r²SCAN gives rhombohedral strontium silver germanide SrAgGe (space group R32, rhombohedral) a bulk modulus of 52 GPa.
HSE predicts that ZnP2 (space group P41212) has a volume of 20.0 Å³ per atom. When ZnP2 (P41212) is measured, the volume is 19.99 Å³/atom (diffraction).
r²SCAN predicts that tetragonal technetium phosphide Tc3P (space group I-42m, tetragonal) has a volume of 13.6 Å³ per atom.
r²SCAN predicts that hexagonal Mn3Pt intermetallic (space group P6_3/mmc, hexagonal) has a volume of 14.6 Å³ per atom. Experiment gives Mn3Pt (Pm-3m) a volume of 14.08 Å³/atom (diffraction).
r²SCAN gives tetragonal europium silicide EuSi3 (space group I-4m2, tetragonal) a density of 4.79 g/cm³, an energy above competing phases of 236 meV/atom, a cohesive energy of 4.24 eV/atom and a states at Fermi level of 0.37 per eV per atom.
r2SCAN+rVV10 gives Eu(OH)3 (space group P-1) a volume of 9.1 Å³ per atom.
HSE gives tetragonal strontium magnesium bismuth fluoride SrMgBiF (space group P4/nmm, tetragonal) a formation energy of -1.96 eV per atom.
r²SCAN predicts that orthorhombic iron diantimonide (space group Pnnm, orthorhombic) (spin polarisation off) has a volume of 19.8 Å³ per atom. In experiments on FeSb2 (Pnnm), the volume is 20.94 Å³/atom (diffraction).